[r2SCAN] trigonal SrY2S3 in P-3m1, 33% unlike-species pairs, P3m1 ordering (remark: doubtful: a label or description may not fit the structure that was computed): electronic DOS in a window of about ±0.4 eV centered on the Fermi energy = 0.345 states/eV per atom, total energy minus that of the P-3m1 configuration in which 33% of pairs are unlike = 5.374 meV atom⁻¹
[PBEsol] monoclinic FeIr4 in C2/m, (001)-plane biaxial strain: -2%: a = 8.272 Å, b = 3.713 Å, cell length c = 5.928 Å, theoretical density = 20.80 g/cc, average nearest-neighbour interatomic distance = 2.608 Å, d_min(Fe–first shell) = 2.606 Å
[rSCAN] rhombohedral MoCo2CuAl4 in R-3m: volume per atom = 12.7 A^3/atom
[HSE06] Y6Al2CN in P4/mmm (remark: doubtful: it includes the strain energy of another functional's geometry): ΔHf = -0.83 eV atom⁻¹
[PET-OMAD-S (machine-learned potential)] tetragonal dimanganese boride (Mn2B) in I4/mcm, -3% [100] uniaxial strain: volume per atom = 8.4 A^3/atom; vs measured: unstrained Mn2B (I4/mcm): volume = 9.29 Å³/atom (diffraction)
[r2SCAN] hexagonal KSrGeO3F in P-6m2: electron effective mass = 0.55 m_0
[MACE-MPA-0 (machine-learned potential)] monoclinic CrRu2Ir6 in C2/m, (001)-plane biaxial strain: -0.8%: strain energy = 4.458 meV atom⁻¹, direction-averaged in-plane stress σip (positive for tension) = -6.470 GPa
[GAM] A15 Cr3Ru (remark: doubtful: the average over energy may be far from the value at the Fermi level itself, and can even change the other way): electronic DOS in a window of about ±0.2 eV centered on the Fermi energy = 1.533 states/eV per atom
[r2SCAN] orthorhombic In3B2SbAs4 in Imm2, -1.2% [100] uniaxial strain: volume per atom = 23.0 A^3/atom
[PBEsol] hexagonal VIr7 in P-6m2: electronic DOS in a window of about ±0.2 eV centered on the Fermi energy = 0.854 states/eV per atom, Hill shear modulus = 176.7 GPa, Hill-averaged Young's modulus = 457.3 GPa, elastic stiffness coefficient c11 = 655.4 GPa, elastic stiffness coefficient c12 = 222.5 GPa, elastic stiffness coefficient c13 = 218.3 GPa
[SCAN+rVV10] orthorhombic Mg3MnO4 in Pmmm: computed band gap = 2.40 eV
[r²SCAN+rVV10] hexagonal Mo4AlGeC2 in P-6m2, (10-10)-plane biaxial strain: +2.4%: volume per atom = 13.6 A^3/atom